Calculated properties

Calculations on the (110) surface of Fr2Ni3S4 in Fmmm (5.1 Å film) with PBEsol yield a largest spin moment on one atom of 0.583 μB.
With HSE06, we obtain for substitutional chromium on the silicon site (Cr$_{\mathrm{Si}}$) in orthorhombic BaSiO$_3$ (1 in 8) (remark: doubtful: two programs disagree under PBEsol) a largest spin moment on one atom of 1.607 μB.
With r2SCAN+D3(BJ)-ATM, we obtain for the VSiO$_3$(001) surface in C2/c (7.4 Å film) (remark: not the ground state) a largest spin moment on one atom of 2.279 μB.
Calculations on MnLa$_2$BaS$_5$ in I4/mcm with AM05+U (remark: not the ground state) yield a largest spin moment on one atom of 4.338 μB. Measurements on it find an ordered moment of 4.21 μB (for Mn, at 7 K, by neutron diffraction, on a powder).
With PBEsol+U, we obtain for V2Ti2O7 in P-1 a largest spin moment on one atom of 1.602 μB.
With mTASK, we obtain for CsHoSe$_2$ in R-3m a largest spin moment on one atom of 3.877 μB.
Calculations on substitutional tantalum on the calcium site (Ta$_{\mathrm{Ca}}$) in powellite (MoCaO$_4$) (1 in 4) with r2SCAN+rVV10 (remark: doubtful: the result may have an error that comes from the set-up or the analysis) yield a largest spin moment on one atom of 0.593 μB.
With WC, we obtain for RuLaBa$_2$O$_6$ in P-1 (remark: not the ground state) a largest spin moment on one atom of 1.887 μB. Experimentally, it has an ordered moment of 1.96 μB (powder, for Ru, neutron diffraction).
With LDA, we obtain for the (110) surface of Mg2Sc2Co in I4/mmm (8.8 Å film) a largest spin moment on one atom of 0.000 μB.
Calculations on Rb2NaHoF6 in I4/m with r²SCAN yield a largest spin moment on one atom of 3.889 μB.
Calculations on Sn$_2$Nd$_2$O$_7$ in Fd-3m with OFR2 yield a largest spin moment on one atom of 2.265 μB. Measurements on Sn2Nd2O7 (Fd-3m) find an ordered moment of 1.708 μB (pyrochlore, powder, for Nd, 0.06 K, quoted from earlier experiment).
With r²SCAN, we obtain for AlMnTlF$_6$ in P312 a largest spin moment on one atom of 4.435 μB.
Calculations on AmRbCO$_5$ in P6$_3$/mmc with r²SCAN yield a largest spin moment on one atom of 3.454 μB.
With PBEsol, we obtain for a neutral fluorine vacancy defect (Vac$_{\mathrm{F}}$) (site 2 of 6) in GaSnCsF$_6$ in P1 (27-atom cell) (remark: doubtful: differences from other cells or methods may come from unequal k-meshes, smearings or other settings) a largest spin moment on one atom of 0.182 μB.
With HSE12, we obtain for a nanosheet of orthorhombic CuGeO$_3$ in Pmma (2 layers) (remark: not the ground state) a largest spin moment on one atom of 0.795 μB.
With PBEsol+SOC, we obtain for CrAl in Pnma a largest spin moment on one atom of 0.001 μB.
With HSE06, we obtain for the (110) surface of NaCoF3 in Cmcm (11.4 Å film) a largest spin moment on one atom of 2.730 μB.
With HSE06, we obtain for substitutional arsenic on the sulfur site (As$_{\mathrm{S}}$) (next to 2 Ac, 3 Na and 1 Y) in YAcNa$_2$S$_4$ in P2/m (1 in 16) (remark: doubtful: differences from other cells or methods may come from unequal k-meshes, smearings or other settings) a largest spin moment on one atom of 0.350 μB.
With r2SCAN+rVV10, we obtain for NiRbBr$_3$ in P6$_3$/mmc (remark: not the ground state) a largest spin moment on one atom of 1.539 μB.
With HSE06, we obtain for RuCs$_2$F$_2$Br$_4$ in I4/mmm a largest spin moment on one atom of 1.704 μB.
With PBEsol, we obtain for the MnBaF$_4$(010) surface in Cmc2$_1$ (15.1 Å film) (remark: not the ground state) a largest spin moment on one atom of 4.271 μB.
With r²SCAN, we obtain for a neutral germanium vacancy defect (Vac$_{\mathrm{Ge}}$) in CaGeO$_3$ in R-3 (40-atom cell) a largest spin moment on one atom of 0.575 μB.
With PBEsol, we obtain for substitutional chromium on the gallium site (Cr$_{\mathrm{Ga}}$) in α-GaAgO$_2$ (14.3% Cr) (remark: doubtful: two programs disagree under PBEsol) a largest spin moment on one atom of 2.353 μB.
Calculations on Co$_2$CdMgLi$_4$N$_4$ in Pm with r2SCAN+rVV10 (remark: not the ground state) yield a largest spin moment on one atom of 2.381 μB.
Calculations on CoO in P6$_3$mc with HSE06 (remark: not the ground state) yield a largest spin moment on one atom of 2.487 μB. As measured, CoO (NaCl type, Fm-3m) has an ordered moment of 3.8 μB (for Co, extrapolated to 0 K).
Calculations on substitutional iodine on the tellurium site (I$_{\mathrm{Te}}$) (site 1 of 3) in Pt$_2$TiSe$_3$Te$_3$ in P3m1 (1 in 12) with BEEF-vdW (remark: doubtful) yield a largest spin moment on one atom of 0.392 μB.
Calculations on PdCo in P3m1 with r²SCAN yield a largest spin moment on one atom of 2.175 μB. Experimentally, PdCo (phase not stated) has an ordered moment of 2 μB (for Co, neutron diffraction).
Calculations on Ge substituting for Ga (site 4 of 7) in Ga7AlSe7S in P3m1 (1 in 21) with B1WC yield a largest spin moment on one atom of 0.135 μB.
With r²SCAN, we obtain for NbEuNaKO$_5$ in P4/nmm a largest spin moment on one atom of 6.087 μB.
With PBEsol, we obtain for a neutral oxygen vacancy defect (Vac$_{\mathrm{O}}$) (site 4 of 4) in WNiLaNaO$_6$ in P2$_1$/m (40-atom cell) a largest spin moment on one atom of 1.475 μB.
With r²SCAN, we obtain for substitutional phosphorus on the sulfur site (P$_{\mathrm{S}}$) (site 3 of 3) in PtBa$_6$S$_5$ in C2/m (1 in 15) (remark: doubtful) a largest spin moment on one atom of 0.696 μB.
Calculations on the (11-20) surface of TlMnAsI6 in P312 (7.3 Å film) with PBEsol yield a largest spin moment on one atom of 4.299 μB.